Computed values

- intermetallic LaZnAl (Imm2, #44): DFT-r2SCAN volume 23 Å³/atom
- CaMg$_3$Se$_4$ (calcium magnesium selenide) (Cm, #8), at 3 GPa: PET-OMat-S (machine-learned potential) volume 25 Å³/atom
- intermetallic Pt$_3$RhCu$_2$Al$_6$ (I4mm, #107), +1% biaxial strain in the (001) plane: DFT-PBEsol volume 14 Å³/atom
- magnesium orthosilicate (Cmc2$_1$, #36): LC-ωPBE volume 9 Å³/atom; vs expt.: Mg2SiO4 (Pnma): volume 10.37 Å³/atom (diffraction)
- TlPF$_4$ (C2, #5): DFT-r2SCAN volume 18 Å³/atom
- intermetallic YRuIr (Imma, #74): PET-OMAD-S (machine-learned potential) volume 17 Å³/atom
- KSnSe$_3$ (potassium tin selenide) (P$\bar{1}$, #2): DFT-r2SCAN volume 32 Å³/atom
- ZrTiGe (zirconium titanium germanide) (P4/nmm, #129): r²SCAN+D3(BJ) volume 18 Å³/atom
- lead selenide (I4/mmm, #139), at 2 GPa: optB88-vdW volume 30 Å³/atom; vs expt.: PbSe (Fm-3m) at ambient pressure: volume 28.45 Å³/atom (120 K, diffraction)
- intermetallic LaYNi$_4$In$_2$ (P$\bar{6}$m2, #187): PET-OMat-S (machine-learned potential) volume 19 Å³/atom
- tellurium trioxide (R$\bar{3}$c, #167), at 4 GPa: DFT-PBEsol volume 11 Å³/atom; vs expt.: TeO3 (R-3c) at ambient pressure: volume 11.35 Å³/atom (diffraction)
- Fe$_6$SbSi (P4/mmm, #123): SOGGA11 volume 13 Å³/atom
- V$_2$MoO$_8$ (vanadium molybdenum oxide) (Cmm2, #35), -1% uniaxial strain along [100]: DFT-PBEsol volume 13 Å³/atom; vs expt.: unstrained V2MoO8 (Cmm2): volume 13.18 Å³/atom (diffraction)
- intermetallic YNb$_2$Ru$_3$ (P4/mmm, #123): SOGGA volume 17 Å³/atom
- intermetallic Hf$_2$VMo$_2$ (R$\bar{3}$m, #166), +1.2% uniaxial strain along [11-20]: DFT-HSE06 volume 17 Å³/atom
- ordered In$_{0.5}$Ga$_{0.25}$Al$_{0.25}$P (P$\bar{4}$m2, #115): PET-OMat-S+D3(BJ) (machine-learned potential) volume 23 Å³/atom
- Ga$_2$AlN$_3$ (gallium aluminum nitride) (P6$_3$mc, #186): AM05 volume 11 Å³/atom
- BaInAl (I4/mmm): DFT-PBEsol volume 30 Å³/atom
- Ag$_2$ZnSiS$_2$TeSe (P1, #1): DFT-r2SCAN volume 24 Å³/atom
- TiSi3O8 (P-4): DFT-r2SCAN volume 17 Å³/atom
- La$_2$Sn$_2$Te (lanthanum tin telluride) (R$\bar{3}$m, #166): PET-OMat-S (machine-learned potential) volume 33 Å³/atom
- Zn$_3$Ge (zinc germanide) (Pm$\bar{3}$m, #221): WC volume 15 Å³/atom
- Sc3SeO2 (Immm): DFT-PBEsol volume 14 Å³/atom
- PtSiS (Pca21): SCAN volume 16 Å³/atom